Simulation summary

tetragonal BiSc4Sb3Se4 in I4mm / PET-OMat-S (machine-learned potential) (remark: without LO-TO splitting) / top zone-centre optical mode: 230 cm^-1
trigonal SnGe5 in P3m1, at 3 GPa / r2SCAN (remark: without LO-TO splitting) / top zone-centre optical mode: 295 cm^-1
cubic VCsN2 in Fd-3m / HSE06 (remark: without LO-TO splitting) / top zone-centre optical mode: 1071 cm^-1
Cd5PbSSe5 in R3 / r2SCAN (remark: without LO-TO splitting) / top zone-centre optical mode: 239 cm^-1
CdSbP in I212121 / PBEsol (remark: without LO-TO splitting) / top zone-centre optical mode: 334 cm^-1
SrGaScS4 in P4/nbm / PBEsol (remark: without LO-TO splitting) / top zone-centre optical mode: 416 cm^-1
trigonal Te in P3_121, +3% shear strain between [0001] and [1-100] / PBEsol (remark: doubtful: it relaxed to a cell whose proportions differ from the given one's by over 8%; without LO-TO splitting) / top zone-centre optical mode: 129 cm^-1; vs measured: unstrained Te (P3221): highest zone-centre phonon 142 cm⁻¹ (Raman)
orthorhombic In5NP3As in Imm2, -2% uniaxial strain along [100] / GFN1-xTB (tight binding) (remark: without LO-TO splitting) / top zone-centre optical mode: 392 cm^-1
antiperovskite InTi3N / PBEsol (remark: without LO-TO splitting) / top zone-centre optical mode: 603 cm^-1
rhombohedral PtFrF6 in R-3m, -1% biaxial strain in the (0001) plane / HSE06 (remark: doubtful: the cell isn't fully relaxed; without LO-TO splitting) / top zone-centre optical mode: 646 cm^-1
tetragonal ZnNiIrNb in I-4m2 / PBEsol (remark: without LO-TO splitting) / top zone-centre optical mode: 251 cm^-1
tetragonal CuAu3 in I4/mmm, +2.4% biaxial strain in the (100) plane, other dimensions held / r2SCAN (remark: without LO-TO splitting) / top zone-centre optical mode: 133 cm^-1
hexagonal SnSc2 in P6_3/mmc / PET-OMat-S (machine-learned potential) (remark: without LO-TO splitting) / top zone-centre optical mode: 226 cm^-1
LiIrS2 in R-3m / PBEsol (remark: without LO-TO splitting) / top zone-centre optical mode: 339 cm^-1
CsCl-type InPd, +2% biaxial strain in the (111) plane / HSE06 (remark: without LO-TO splitting) / top zone-centre optical mode: 150 cm^-1
WMoS4 in P-6m2, -3% uniaxial strain along [11-20], other dimensions held / rev-vdW-DF2 (remark: without LO-TO splitting) / top zone-centre optical mode: 466 cm^-1
hexagonal AuAgBa2Sb2 in P-6m2 / PET-OMat-S (machine-learned potential) (remark: without LO-TO splitting) / top zone-centre optical mode: 139 cm^-1
tetragonal Ru2LaGeP in I4mm, +2% biaxial strain in the (001) plane, other dimensions held / SevenNet-0 (machine-learned potential) (remark: without LO-TO splitting) / top zone-centre optical mode: 321 cm^-1
Ga5P4Sb in R3m / PET-MAD-S 1.6 (machine-learned potential) (remark: without LO-TO splitting) / top zone-centre optical mode: 383 cm^-1
trigonal In2Ni2Sb in P-3m1 / PBEsol (remark: without LO-TO splitting) / top zone-centre optical mode: 185 cm^-1
rhombohedral Sn5S2Se2Te in R3m / PET-OMat-S (machine-learned potential) (remark: without LO-TO splitting) / top zone-centre optical mode: 207 cm^-1
tetragonal GaInSbP in P4/nmm, on the lattice of InGaSbAs / PBEsol (remark: without LO-TO splitting) / top zone-centre optical mode: 222 cm^-1
cubic SnAg7 in Fm-3m, +0.5% biaxial strain in the (111) plane / GFN1-xTB (tight binding) (remark: without LO-TO splitting) / top zone-centre optical mode: 187 cm^-1
ScPdPtZn in F-43m / PET-OMat-S (machine-learned potential) (remark: without LO-TO splitting) / top zone-centre optical mode: 230 cm^-1
KInCl3 in R3, +1% biaxial strain in the (0001) plane / PBEsol (remark: without LO-TO splitting) / top zone-centre optical mode: 247 cm^-1
monoclinic HfY2O5 in C2/c / PBEsol (remark: without LO-TO splitting) / top zone-centre optical mode: 705 cm^-1
Ga4PN2Sb in P-4m2 / HSE06 (remark: without LO-TO splitting) / top zone-centre optical mode: 527 cm^-1
Zr2N2O in I4/mmm / SevenNet-0+D3(BJ) (machine-learned potential) (remark: without LO-TO splitting) / top zone-centre optical mode: 683 cm^-1
rhombohedral ZnHgSeTe in R3m / PBEsol (remark: without LO-TO splitting) / top zone-centre optical mode: 216 cm^-1
Ba2NiSbO6 in Fm-3m / PBEsol (remark: without LO-TO splitting) / top zone-centre optical mode: 617 cm^-1
trigonal TiTa2SiC4 in P3m1 / r2SCAN (remark: without LO-TO splitting) / top zone-centre optical mode: 727 cm^-1
cubic AcSCl in F-43m, +0.5% biaxial strain in the (111) plane / HSE12 (remark: without LO-TO splitting) / top zone-centre optical mode: 222 cm^-1